Calculated properties

| compound | symmetry | system | measured | functional | remark | result |
|---|---|---|---|---|---|---|
| rhombohedral AuNaF₆ | R3̄ | - | - | r2SCAN | - | E_form -1.6 eV/atom |
| monoclinic NaSi₂B₁₂O₅ | C2/m | - | - | r²SCAN+rVV10 | - | bulk elastic modulus 137 GPa |
| tetragonal PdPbCs₂Cl₆ | I4/mmm | NSP calculation | - | r²SCAN+rVV10 | - | V/N 30 Å³/atom |
| ScRuRhSb | P4/nmm | - | - | r2SCAN | - | V/N 16 Å³/atom |
| orthorhombic CdNa₂S₂ | Ibam | - | - | HSE06 | - | computed direct band gap 2.74 eV |
| tetragonal Rh₁₂Fe₃Ce | P4/mmm | - | - | r2SCAN | - | max. atomic moment 3.40 Bohr magnetons; magnetization 0.00 T; absolute spin polarisation at the Fermi level 0.0 %; min(E_non-FM) − E_FM -8.4 meV per magnetic atom |
| tetragonal Ni₃Zn₄O₈ | I4/mmm | - | - | r²SCAN+U | - | E_form -1.4 eV/atom |
| rhombohedral Sn₂V₃Nb₃ | R32 | - | - | PBE | - | density 8.10 g/cc; decomposition energy (negative if stable) 26 meV/atom; E_coh 5.52 eV/atom; density of states at the Fermi level 1.67 per eV per atom |
| tetragonal NiCs₃O₄ | I4̄2m | - | - | r²SCAN+rVV10 | - | max. atomic moment 2.12 Bohr magnetons; magnetization 0.00 T; min(E_non-FM) − E_FM -4 meV per magnetic atom |
| trigonal LaCaIO₆ | P3̄1c | - | - | PBE | - | E_form -1.9 eV/atom |
| chalcopyrite MgSiAs₂ | I4̄2d | - | - | r²SCANh | - | E_form -0.4 eV/atom |
| hexagonal BiPbTi₂ | P6̄m2 | - | - | r2SCAN | - | V/N 24 Å³/atom |
| rock-salt BeO | - | - | - | HSE06 | - | magnetization M 0.0 μB/atom |
| HfNb2Al | P42/mmc | - | - | r2SCAN | - | magnetization M 0.0 μB/atom |
| Ni3Fe3Nb2O12 | P1 | - | - | r2SCAN | - | max. atomic moment 3.74 Bohr magnetons; magnetization 0.45 T; min(E_non-FM) − E_FM -56 meV per magnetic atom |
| orthorhombic ThBaO₃ | Imma | - | - | r²SCANh | - | magnetization M 0.0 μB/atom |
| orthorhombic Co₂TiScH₆ | Amm2 | - | - | r2SCAN | - | magnetization M 0.3 μB/atom |
| tetragonal Fe₂NpSi₂ | I4/mmm | - | - | r2SCAN | - | E_form -0.4 eV/atom |
| cubic WB | Fm3̄m | - | - | PBE | - | magnetization M 0.0 μB/atom |
| monoclinic CrInCl₃ | Cc | - | - | a study of an altermagnet's splitting in HSE06 (with r²SCAN+U+rVV10's k-mesh correction) | from a coarse k-mesh | mean altermagnetic spin-splitting energy calculated with the HSE06 hybrid functional 0.064 eV |
| rhombohedral ZnLaNS | R3m | - | - | r²SCAN+rVV10 | - | decomposition energy (negative if stable) 27 meV/atom |
| monoclinic NSCl₃ | P2₁/m | - | - | rev-vdW-DF2 | - | E_form 0.1 eV/atom |
| A-site-ordered perovskite Ti₄Cu₃CaO₁₂ | - | - | Young's modulus 256 GPa (powder, instrumented indentation) | r2SCAN | - | modulus of rigidity (G) 123 GPa; Young modulus 312 GPa |
| pyrochroite MnO₂H₂ | - | - | ordered moment 4.95 μB (powder, for Mn, low-temperature magnetic structure determination) | r²SCAN+U+rVV10 | - | max. atomic moment 4.29 Bohr magnetons; magnetization 0.00 T; min(E_non-FM) − E_FM -2 meV per magnetic atom |